First-principles data

Task: estimate the r2SCAN+U result for Fe9Ti3O16 in Pnnm.
Answer: Fe–O nearest-neighbor distance 1.88 Å and Ti–O nearest-neighbor distance 1.94 Å

Task: estimate the r2SCAN+U result for CaY₃Ti₄O₁₂ in P1, No. 1.
Answer: conduction-band effective mass at 19° to the b direction 1.8 mₑ, effective mass of electrons at an angle of 26° to the normal of the (100) plane 4.3 mₑ and effective electron mass at 19° to the ab-plane normal 5.1 mₑ

Q: What does r²SCAN give for Li₂GeSeS₂ in Cmc2₁, No. 36?
A: The electron band mass is 0.80 mₑ.

Task: estimate the r²SCAN result for Hf3Pd2Zn4 in C2/m.
Answer: average net Bader charge per Hf atom 1.31 e, average net Bader charge per Pd atom -1.23 e and average net Bader charge per Zn atom -0.36 e

Q: What does r2SCAN+U give for Mg₂CrV₃O₁₁ in P1̄, No. 2?
A: The largest sphere-integrated spin magnetic moment is 2.33 Bohr magnetons.

Task: estimate the r²SCAN result for ZnS in R3m.
Answer: bulk-to-shear modulus ratio 2.19, longitudinal elastic wave velocity (vl) 5.52 km s⁻¹, S-wave velocity VS 2.94 km s⁻¹, vm 3.29 km s⁻¹, Debye temp. 363 K and glass limit of κ_lat 0.87 W/mK
As measured, ZnS (F-43m) has a longitudinal speed of sound of 5.4 km/s (from the elastic moduli and density). As measured, ZnS (sphalerite, F-43m) has a transverse speed of sound of 2.56 km/s (mean value for mineral) and a Debye temperature of 341 K (0 K).

Task: estimate the r²SCAN result for Fe₄Rh₃Pt₂ in C2/m, No. 12.
Answer: average net Bader charge per Fe atom 0.74 e, average net Bader charge per Rh atom -0.39 e and average net Bader charge per Pt atom -0.89 e

Task: estimate the r²SCAN result for ScWCr₄ in F4̄3m, No. 216.
Answer: Drude plasma frequency 4.52 eV, √⟨v_F²⟩ 4.43 ×10⁵ m/s and ρ·λ 11.0 ×10⁻¹⁶ Ω m²

Q: What does HSE give for Fr₂NaCaF₆ in Fm3̄m, No. 225?
A: The largest unsigned sphere-projected magnetic moment among fluorine sites is 0.15 Bohr magnetons.

Task: estimate the r²SCAN result for TlTiVO₆ in P4₂nm, No. 102.
Answer: energy above the convex hull 132 meV atom⁻¹, cohesive energy Ec 5.34 eV atom⁻¹, crystal density 6.52 g/cm3 and formation energy per atom including spin-orbit coupling -2.169 eV atom⁻¹

Q: What does r²SCAN give for Cu₂WO₄ in P1̄, No. 2?
A: The C11 is 190 GPa, the C12 is 56.7 GPa, the C13 is 65.9 GPa, the C22 is 70.0 GPa, the C23 is 40.5 GPa and the C33 is 106 GPa.

Task: estimate the r2SCAN+U result for Ba2CaCuMo2F14 in C2/c.
Answer: Cu–F nearest-neighbor distance 1.88 Å, Mo–F nearest-neighbor distance 2.03 Å, Ca–F nearest-neighbor distance 2.30 Å and Ba–F nearest-neighbor distance 2.63 Å